First-principles data

LDA (VWN) gives LiNi₇ in Fm3̄m, No. 225 an electronic DOS in a window of about ±0.2 eV centered on the Fermi energy of 1.189 states/eV per atom, a spin polarization near the Fermi level of -59.71 % and a highest spin moment of any atom of 0.558 μ_B.
rev-vdW-DF2 predicts that TiNb₃C₂N₂ in P4/mmm, No. 123 has an electronic DOS in a window of about ±0.2 eV centered on the Fermi energy of 0.389 states/eV per atom.
LAK predicts that IrRhZnAl in F-43m (-2.4% biaxial strain in the (110) plane) has an electronic DOS in a window of about ±0.2 eV centered on the Fermi energy of 0.224 states/eV per atom and a Fermi-surface average of vF of 10.09 10⁵ m/s.
r²SCAN predicts that indium(I) selenide in C2/m, No. 12 (lattice fixed to that of In₂Te) has an electronic DOS in a window of about ±0.2 eV centered on the Fermi energy of 0.200 states/eV per atom.
HSE06 gives IrNiCuAl in F4̄3m, No. 216 (lattice fixed to that of IrPtCuAl) an electronic DOS in a window of about ±0.2 eV centered on the Fermi energy of 0.323 states/eV per atom, a spin polarization near the Fermi level of -23.55 % and a highest spin moment of any atom of 0.759 μ_B.
rVV10 predicts that GaGeSbSe₄ in R3m, No. 160 has an electronic DOS in a window of about ±0.2 eV centered on the Fermi energy of 0.186 states/eV per atom.
HSE12s predicts that Sc₂NiAg in P4/mmm, No. 123 has an electronic DOS in a window of about ±0.2 eV centered on the Fermi energy of 0.584 states/eV per atom, a Fermi-surface average of vF of 5.839 10⁵ m/s, a Hill-averaged shear modulus GH of 37.68 GPa, a VRH Young's modulus of 99.73 GPa, a C11 of 162.6 GPa and a C12 of 52.12 GPa.
r²SCAN predicts that WNbC₂ in R3m, No. 160 has an electronic DOS in a window of about ±0.2 eV centered on the Fermi energy of 0.348 states/eV per atom and a Fermi-surface average of vF of 5.112 10⁵ m/s.
r2SCAN+SOC gives sudovikovite (platinum diselenide) (+0.75% shear, axes [112̄0] and [0001]) an electronic DOS in a window of about ±0.2 eV centered on the Fermi energy of 0.143 states/eV per atom.
r2SCAN+SOC gives Y2HfIn3 in P4/mmm an electronic DOS in a window of about ±0.2 eV centered on the Fermi energy of 0.811 states/eV per atom.
HISS predicts that CaCoRuGe2 in I-4m2 has an electronic DOS in a window of about ±0.2 eV centered on the Fermi energy of 0.340 states/eV per atom.
r²SCAN gives CaPtGeSi2 in I4mm (on the lattice of CaNiGeSi2) an electronic DOS in a window of about ±0.2 eV centered on the Fermi energy of 0.232 states/eV per atom.
rev-vdW-DF2 predicts that titanium aluminide in P4/mmm, No. 123 has an electronic DOS in a window of about ±0.2 eV centered on the Fermi energy of 0.954 states/eV per atom.
r2SCAN+SOC gives Hf₂ScN in P6₃/mmc, No. 194 (lattice fixed to that of Hf₂InN) an electronic DOS in a window of about ±0.2 eV centered on the Fermi energy of 0.679 states/eV per atom.
AM05 predicts that In2SiO in R-3m (remark: doubtful) has an electronic DOS in a window of about ±0.2 eV centered on the Fermi energy of 0.290 states/eV per atom.
GAM predicts that PbPdPt₂O₆ in Cmmm, No. 65 has an electronic DOS in a window of about ±0.2 eV centered on the Fermi energy of 0.478 states/eV per atom, a Hill-averaged shear modulus GH of 52.87 GPa, a VRH Young's modulus of 141.6 GPa, a Poisson's ratio (Voigt–Reuss–Hill average) of 0.339, a vL (polycrystal) of 4.646 km/s and an aggregate shear-wave velocity VS of 2.294 km/s.
HSE06 predicts that PdPtSb in F-43m has an electronic DOS in a window of about ±0.2 eV centered on the Fermi energy of 0.454 states/eV per atom, a Fermi-surface average of vF of 9.541 10⁵ m/s, a C11 of 145.2 GPa, a C12 of 145.6 GPa and a C44 of -9.79 GPa.
TPSS predicts that hexagonal hafnium diboride (under uniaxial strain of -3% in the [112̄0] direction) has an electronic DOS in a window of about ±0.2 eV centered on the Fermi energy of 0.090 states/eV per atom, a total energy per atom referenced to zero strain of 17.14 meV atom⁻¹ and a uniaxial stress σ (positive in tension) of -18.99 GPa.
HSEsol predicts that Mg₂YSi₂ in P4/mmm, No. 123 ((001) biaxial strain, ε = +0.8%) has an electronic DOS in a window of about ±0.2 eV centered on the Fermi energy of 0.256 states/eV per atom, a total energy per atom referenced to zero strain of 1.373 meV atom⁻¹ and a mean in-plane stress (negative in compression) of 1.421 GPa.
OFR2 gives NbPd2 in Immm (-2% biaxial strain in the (100) plane) an electronic DOS in a window of about ±0.2 eV centered on the Fermi energy of 0.605 states/eV per atom, a Fermi-surface average of vF of 5.180 10⁵ m/s, a total energy per atom referenced to zero strain of 14.06 meV atom⁻¹ and a mean in-plane stress (negative in compression) of -6.951 GPa.
LDA gives tetragonal SRO in I4/mcm, No. 140 ((110) biaxial strain, ε = -1%) an electronic DOS in a window of about ±0.2 eV centered on the Fermi energy of 0.715 states/eV per atom, a spin polarization near the Fermi level of -10.49 % and a highest spin moment of any atom of 0.831 μ_B. Measurements on unstrained SrRuO3 (Pnma) find an ordered moment of 1.4 μB (for Ru, neutron powder diffraction).
HISS predicts that MoCoSi in P6̄2m, No. 189 (lattice fixed to that of TiCoSi) (remark: doubtful: the average over energy may be far from the value at the Fermi level itself, and can even change the other way) has an electronic DOS in a window of about ±0.2 eV centered on the Fermi energy of 0.422 states/eV per atom.
PBEsol+SOC gives Sr₆AlFeO₂ in Fm3̄m, No. 225 (under uniaxial strain of -1.5% in the [111] direction) an electronic DOS in a window of about ±0.2 eV centered on the Fermi energy of 1.089 states/eV per atom, a highest spin moment of any atom of 2.723 μ_B and a largest magnitude of the atomic orbital moment μL of 0.184 μ_B.
r2SCAN+rVV10 predicts that VN2S6 in R3 (+0.75% biaxial strain in the (0001) plane) has an electronic DOS in a window of about ±0.2 eV centered on the Fermi energy of 0.381 states/eV per atom.
PBEsol gives ZrV₂Ru₃ in P4/mmm, No. 123 an electronic DOS in a window of about ±0.2 eV centered on the Fermi energy of 0.937 states/eV per atom, a Hill-averaged shear modulus GH of 77.64 GPa, a VRH Young's modulus of 209.5 GPa, a C11 of 389.6 GPa, a C12 of 145.8 GPa and a C13 of 173.1 GPa.
LDA+SOC gives Ti₄Fe in I4/m, No. 87 (at a pressure of 6 GPa) an electronic DOS in a window of about ±0.2 eV centered on the Fermi energy of 1.249 states/eV per atom.
v2-sregTM predicts that NbNiPt in C2/c, No. 15 ((001) biaxial strain, ε = +3%) has an electronic DOS in a window of about ±0.2 eV centered on the Fermi energy of 0.718 states/eV per atom.
r²SCAN gives WNbCu₃Al₃ in P4mm, No. 99 an electronic DOS in a window of about ±0.2 eV centered on the Fermi energy of 0.591 states/eV per atom.
r²SCAN predicts that TiZrSeTe₃ in P3m1, No. 156 (lattice fixed to that of TiMoSeTe₃) has an electronic DOS in a window of about ±0.2 eV centered on the Fermi energy of 0.382 states/eV per atom.
r2SCAN+D3(BJ) gives V2Al in I4/mmm an electronic DOS in a window of about ±0.2 eV centered on the Fermi energy of 0.817 states/eV per atom, a Fermi-surface average of vF of 3.002 10⁵ m/s, an isotropically averaged Drude plasma energy of 4.172 eV, a Drude plasma frequency for light polarized in the basal plane of 4.884 eV, a free-carrier plasma energy in the c direction of 2.127 eV and an orientation-averaged ρλ product of 10.46 10⁻¹⁶ Ω m².
HISS predicts that ordered Ta₀.₅Nb₀.₅Mo₃ in P4/mmm, No. 123 has an electronic DOS in a window of about ±0.2 eV centered on the Fermi energy of 0.344 states/eV per atom.
LDA gives SrPd₂Al₃ in P6/mmm, No. 191 (lattice fixed to that of SrCu₂Al₃) an electronic DOS in a window of about ±0.2 eV centered on the Fermi energy of 0.614 states/eV per atom.